Simulation summary

Compound; Symmetry; Case; experiment; Functional; Result
hexagonal YHf2; P6/mmm; (10-11) face; -; r²SCAN; E_surf 1.57 J/m²
La7IrO12; R-3; (21-34) surface; -; r²SCAN; E_surf 1.02 J/m²
TlSbO2; Cc; -; -; r2SCAN+rVV10; net magnetization 0.00 μ_B/atom
trigonal TiTaWC3; P3m1; H interstitial; -; r²SCAN; "single-atom hydrogen binding energy in the host -1.39 eV; change in cell volume induced by one extra hydrogen atom 3.1 Å^3; change in total cell magnetisation on addition of one hydrogen atom 0.00 μB"
orthorhombic MgB7; Imma; -; volume = 7.95 Å³/atom (293 K, diffraction); r2SCAN+rVV10; mean atomic volume 7.8 Å³/atom
GdZn7Ni12O31N; P1; -; -; r2SCAN+U; "mass per unit volume 5.86 g/cm^3; energy relative to competing phases 207 meV per atom"
monoclinic Sr8O7(O2); C2/c; -; -; r²SCAN; net magnetization 0.00 μ_B/atom
monoclinic Zr5Al13Ge2; C2/m; -; -; r²SCAN; mean E_vac for a set of vacancies 2.02 eV
tetragonal Ba2Gd2W6Si6C3I; P4/mmm; -; -; r²SCAN; "shear modulus 39 GPa; modulus of elasticity 104 GPa"
La3SiTe2; I4/mmm; -; -; a learned potential, harmonic, on a structure that the potential relaxed and DFT didn't; "lowest Γ-point optical phonon frequency from a machine-learned potential (negative if imaginary) 42 cm⁻¹; ML-potential frequency of the top Gamma-point phonon excluding the LO shift 279 cm⁻¹; MLIP-predicted frequency of the softest cell-doubling mode (negative for an unstable mode) 26 cm⁻¹; largest imaginary phonon frequency from a machine-learning potential (given as negative, 0 if none) 0 cm⁻¹; phonon ω_max (MLIP) 279 cm⁻¹; ⟨ω_ph⟩ (ML potential) 125 cm⁻¹"
orthorhombic Li2SrS2; Pnma; -; -; r²SCAN; formation energy from the elements -1.82 eV atom⁻¹
tetragonal Nb5Hg2Te2; I4/mmm; -; -; r2SCAN+rVV10; computed energy band gap 0.00 eV